Computed values

digallium pentatelluride [I4/m, #87] / HSE06 / atomic volume 32.6 A^3/atom
thallium(I) arsenate [P63, #173] / r²SCAN / atomic volume 21.5 A^3/atom
AlSiP [P3m1, #156] / r²SCAN / atomic volume 20.5 A^3/atom
SrGeS2 [R-3m] / LDA / atomic volume 22.8 A^3/atom
SnSi2 [Imma], at 2 GPa / PET-OMAD-S (machine-learned potential) / atomic volume 23.4 A^3/atom
BaSrAgBi intermetallic [F-43m, #216], (111) biaxial strain, ε = +3% / r²SCAN / atomic volume 36.3 A^3/atom
IrRh3 intermetallic [Pmmm, #47] / LDA / atomic volume 13.4 A^3/atom
Hf3Zn2In [P4/mmm] / LDA / atomic volume 17.8 A^3/atom
tin dioxide [Pbca, #61] / PBEsol / atomic volume 11.0 A^3/atom; vs experimental value: SnO2 (P42/mnm): volume = 11.92 Å³/atom (diffraction)
WC-type tungsten mononitride, (10-10) biaxial strain, ε = -1% / HSE06 / atomic volume 9.9 A^3/atom; vs experimental value: unstrained WN (P-6m2): volume = 10.23 Å³/atom (diffraction)
Ta4WRe intermetallic [P4/mmm, #123] / LDA / atomic volume 16.3 A^3/atom
Ca2SnTe3 (calcium tin telluride) [Immm, #71], +2% [010] uniaxial strain / LDA / atomic volume 31.2 A^3/atom
Bi2In2S5O [P1, #1] / PBEsol / atomic volume 22.9 A^3/atom
Ge2Si3 [R3m] / HSE06 / atomic volume 21.1 A^3/atom
Ba2Sn3O8 (barium tin oxide) [C2/m, #12] / PBEsol+D3 / atomic volume 16.2 A^3/atom
CdGaAsSe [R3m, #160] / MACE-MPA-0 (machine-learned potential) / atomic volume 26.7 A^3/atom
Ga2GeS [R-3m] / r²SCAN+SOC / atomic volume 18.3 A^3/atom
InB3As2SbP [Pm, #6] / HSE06 / atomic volume 18.8 A^3/atom
monoclinic Ga2S3 [Cc], +2.4% biaxial strain in the (001) plane / SevenNet-0 (machine-learned potential) / atomic volume 23.4 A^3/atom; vs experimental value: unstrained Ga2S3 (Cc): volume = 21.34 Å³/atom (294 K, diffraction)
LaYBi2 intermetallic [R-3m, #166], (10-10) biaxial strain, ε = -1% / r²SCAN+SOC / atomic volume 33.6 A^3/atom
NiIr3Co4 intermetallic [C222, #21] / HSE06 (remark: doubtful: the cell isn't fully relaxed) / atomic volume 12.8 A^3/atom
TaW2 [Fd-3m] / r²SCAN / atomic volume 17.3 A^3/atom
SrCaMgTe3 [C2/c] / HSE06 / atomic volume 32.0 A^3/atom
Gd3YO4F4 [Cm, #8] / HSE06 / atomic volume 13.7 A^3/atom
Cd3ZnO4 (cadmium zinc oxide) [Cmmm, #65] / r²SCAN / atomic volume 12.4 A^3/atom
LaAu2Si2 [I4/mmm] / vdW-DF-cx / atomic volume 19.2 A^3/atom; vs experimental value: volume = 19.15 Å³/atom (diffraction)
Hg4Si3GeTe4 [P3m1, #156] / r²SCAN+rVV10 / atomic volume 25.5 A^3/atom
InMnGaF6 (indium manganese gallium fluoride) [P312, #149], (0001) biaxial strain, ε = -3% / PBEsol0 / atomic volume 16.0 A^3/atom
Ca3Sn2PbTe6 (calcium tin lead telluride) [C2/m, #12] / PBEsol / atomic volume 31.7 A^3/atom
PtZnC4N4 [P42/mcm, #132] / HSE06 / atomic volume 19.7 A^3/atom
titanium arsenide [P-6m2, #187] / TPSS / atomic volume 17.5 A^3/atom
Y2ZrC2N [C2/m] / r²SCAN / atomic volume 14.7 A^3/atom